With r2SCAN+rVV10, we obtain for Co2SrZn3 (P6/mmm) a largest local magnetic moment (spin contribution) of 1.536 μB.

Calculations on neutral V_Be (14-fold site) in Be12Nb (I4/mmm) (52-atom supercell, Nb-rich conditions) with hybrid DFT (HSE06) (remark: doubtful: it includes the strain energy of another functional's geometry) yield an E_form of 1.61 eV.

With DFT (PBEsol), we obtain for a RuV8(101) slab (I4/mmm) (5.6 Å thick) a surface energy of 3.16 J/m².

Calculations on neutral V_Br (site 2 of 2) in Br6LiNaSn2 (R3) (30-atom host supercell) with LC-ωPBE yield a computed HOMO-LUMO energy gap ΔE_HL of 5.456 eV, a net spin magnetization integrated over the cell of 1 μB and a largest local magnetic moment (spin contribution) of 0.321 μB.

With DFT (PBEsol), we obtain for a CaFeMnSi2(100) slab (I-4m2) (3.8 Å thick) a surface energy of 1.79 J/m².

Calculations on GaSe (Fm-3m) with HISS yield a V/N of 20.2 Å³ per atom. In experiments on GaSe (P63/mmc), the volume is 24.13 Å³/atom (diffraction).

Calculations on Mo3WSeS7 (Cm) with PBEsol+DMFT yield a maximum dynamically screened moment of a d shell in the paramagnetic state of 0.000 μB and an instantaneous d-shell moment (maximum over sites) of 1.733 μB.

With hybrid DFT (HSE06), we obtain for the (100) surface of IrSiTe (P21/c) (5.8 Å film) a surface energy of 0.90 J/m².

With DFT (PBEsol), we obtain for a GeTiV(100) slab (P4/nmm) (10.6 Å thick) a surface energy of 2.62 J/m².

Calculations on a neutral Na vacancy in Na2Pd3O4 (Immm) (36-atom cell) with DFT (r2SCAN) yield a mean radial shift ⟨Δr⟩ of the defect's first neighbours (negative if inward) of 0.023 Å and a maximum host-atom displacement Δr_max of 0.124 Å.

With GAM, we obtain for a SSe3TeZn5(11-20) slab (R3m) (4.0 Å thick) (remark: doubtful: it includes the strain energy of another functional's geometry) a surface energy of 0.14 J/m².

Calculations on a neutral Ag-on-Pd antisite (next to 2 Ag and 10 Pd) in Pd3Ag (Cmmm) (32-atom cell, Ag-rich) with hybrid DFT (HSE06) (remark: doubtful: it includes the strain energy of another functional's geometry) yield an E_form of -0.30 eV.

With evGW0@r2SCAN, we obtain for Ba3HfSn2O9 (P-3m1) a computed maximum gap around the Fermi energy of 4.777 eV and a computed HOMO-LUMO energy gap ΔE_HL of 4.777 eV.

With DFT (r2SCAN), we obtain for H_N in MoN (P63/mmc) (1 in every 16 substituted) a lattice parameter a of 2.850 Å, a cell length c of 11.37 Å, an average nearest-neighbor distance at the 6-coordinate dopant site of 2.156 Å and a per-atom volume change ΔV/V_0 of -0.342 %.

With hybrid DFT (HSE06), we obtain for S2Sn (I-42d) a computed bandgap energy of 3.14 eV. Experimentally, S2Sn (hexagonal, P-3m1) has a band gap of 2.3 eV.

With DFT (r2SCAN), we obtain for Al4Ge2NiY (R-3m) a lattice parameter a of 4.070 Å, a cell length c of 30.86 Å, a calculated density of 4.510 g/cm³, an average nearest-neighbor distance of 2.510 Å and a minimum interatomic distance of 2.378 Å. Experimentally, it has a = 4.083, c = 30.845 Å (polycrystal, Guinier powder X-ray diffraction).